Calculated properties

1. Mg4N2ClI (space group R-3m, No. 166): PET-OMat-S (machine-learned potential) (remark: without LO-TO splitting) highest optical phonon frequency at Γ 482 cm^-1
2. Sc-Au compound ScAu4 (space group I4/m, No. 87), [110] axis strained uniaxially by +1.6%: DFT-PBEsol (remark: without LO-TO splitting) highest optical phonon frequency at Γ 223 cm^-1
3. ZrHfFe2Mn2Si4 (space group C222, No. 21), [010], [001] shear strain component = +5.4%: DFT (r2SCAN) (remark: without LO-TO splitting) highest optical phonon frequency at Γ 514 cm^-1
4. Ba-Mg compound Ba2Mg (space group I4/mmm, No. 139), in the unit cell of Ba2Al: hybrid DFT (HSE06) (remark: without LO-TO splitting) highest optical phonon frequency at Γ 172 cm^-1
5. CsCdClBr2 (space group P21/m): MACE-MPA-0 (machine-learned potential) (remark: without LO-TO splitting) highest optical phonon frequency at Γ 243 cm^-1
6. InScCu2O2Te2 (space group P4mm): HSEsol (remark: without LO-TO splitting) highest optical phonon frequency at Γ 524 cm^-1
7. Sr2SnPbSi (strontium tin lead silicide) (space group Pm, No. 6), in the unit cell of Sr2SnSiGe: hybrid DFT (HSE06) (remark: without LO-TO splitting) highest optical phonon frequency at Γ 331 cm^-1
8. monoclinic Cu2SiS3 (space group Cc), +3.6% uniaxial strain along [001]: DFT-PBEsol (remark: without LO-TO splitting) highest optical phonon frequency at Γ 536 cm^-1
9. Sr2YAgSe4 (strontium yttrium silver selenide) (space group P2/m, No. 10), under 8 GPa: DFT (r2SCAN) (remark: without LO-TO splitting) highest optical phonon frequency at Γ 222 cm^-1
10. MoO3 (molybdenum trioxide) (space group Cc, No. 9): HISS (remark: without LO-TO splitting) highest optical phonon frequency at Γ 1117 cm^-1 [measured: MoO3 (orthorhombic alpha, Pnma): highest zone-centre phonon 994 cm⁻¹ (powder, micro-Raman)]
11. Mo-W compound MoW3 (space group Immm, No. 71), in the unit cell of TaW3: SevenNet-l3i5 (machine-learned potential) (remark: without LO-TO splitting) highest optical phonon frequency at Γ 208 cm^-1
12. Cu-Al compound CuAl (space group Pmmm, No. 47), in the unit cell of PtAl: rVV10+SOC (remark: without LO-TO splitting) highest optical phonon frequency at Γ 186 cm^-1
13. YZr2Al6 (space group P6/mmm): hybrid DFT (HSE06) (remark: without LO-TO splitting) highest optical phonon frequency at Γ 433 cm^-1
14. K2Li2ThO4 (space group C2/m), -1.5% biaxial strain in the (001) plane: DFT (r2SCAN) (remark: without LO-TO splitting) highest optical phonon frequency at Γ 570 cm^-1
15. Mo-Rh-Al compound MoRh3Al2 (space group P4/mmm, No. 123): DFT (r2SCAN) (remark: without LO-TO splitting) highest optical phonon frequency at Γ 391 cm^-1
16. V-Pd compound VPd (space group Pmma, No. 51): MEAM (force field) (remark: without LO-TO splitting) highest optical phonon frequency at Γ 254 cm^-1